Simulation summary

MnTiV2 (Immm, orthorhombic), (1 0 0) face, thickness t = 4.4 Å / PBEsol+SOC (remark: doubtful) / net spin moment 0.50 μ_B/atom
Y3ScC2Se2 (P3m1), (11-20) surface, 3.7 Å film / HSE06 / E_vac − E_CBM 2.12 eV
Ba3PbCa4Te8 (I4/mmm) / B3PW91 (remark: doubtful: it includes the strain energy of another functional's geometry) / BaCaTe2–PbCaTe2 mixing energy (P4/mmm endmembers as reference) 4.573 meV/atom
ordered Ga0.75Al0.25As0.75Sb0.25 (R3m, rhombohedral), (11-20) face, thickness t = 10.2 Å / mBEEF (remark: doubtful: it includes the strain energy of another functional's geometry) / E_surf 0.63 J/m²
BiCuSr (R3m, rhombohedral), (11-20) face, thickness t = 4.6 Å / PBEsol / E_surf 0.57 J/m²
ordered CaPt2Ga1.5Al0.5 (P-4m2, tetragonal), neutral Pt vacancy (site 2 of 3), 30-atom supercell / r2SCAN+SOC / average DOS within approximately ±0.4 eV of the Fermi level 0.425 states/eV per atom
tellurium (Te) (Pm-3m, cubic) / PBEsol / mean atomic volume 31.3 Å^3/atom; vs expt.: Te (P3121): volume 33.94 Å³/atom (diffraction)
AsGa7P6 (Cm, monoclinic), Sb atom occupying a P lattice site (site 1 of 6), 1 of 12 replaced / HSE06 / theoretical max. energy gap near EF 2.015 eV / theoretical E_gap (HOMO-LUMO) 2.015 eV
La3IrPt2 (C2/m), Zn substituting for Pt (site 1 of 2), 1 in 12 / r2SCAN+rVV10 / average DOS within approximately ±0.4 eV of the Fermi level 0.610 states/eV per atom
BiFrZn (P-6m2, hexagonal), (11-20) face, thickness t = 9.4 Å / PBEsol / E_surf 0.29 J/m²
CuTe3TiTl (P2_1/m, monoclinic), (0 1 0) face, thickness t = 5.8 Å / r2SCAN / E_surf 0.41 J/m²
Zr2Ni2GeSb (I-42d), (110) surface, 6.3 Å film / PBEsol / E_vac − EF 4.19 eV
Ga2SeTe3Zn (P1, triclinic) / HSE06 / formation energy -0.56 eV atom⁻¹
AlFe6Ga2 (C2/m, monoclinic) / SevenNet-l3i5 (machine-learned potential) / formation energy -0.21 eV atom⁻¹
MgPbSe2 (C2/m, monoclinic), (1 0 0) face, thickness t = 4.0 Å / MS1 / E_vac − E_VBM 4.83 eV
InAl7PAs7 (Cm), neutral In-on-Al antisite (site 2 of 5), 32-atom cell, from the pure elements / PET-OMAD-S (machine-learned potential) / defect formation energy 0.63 eV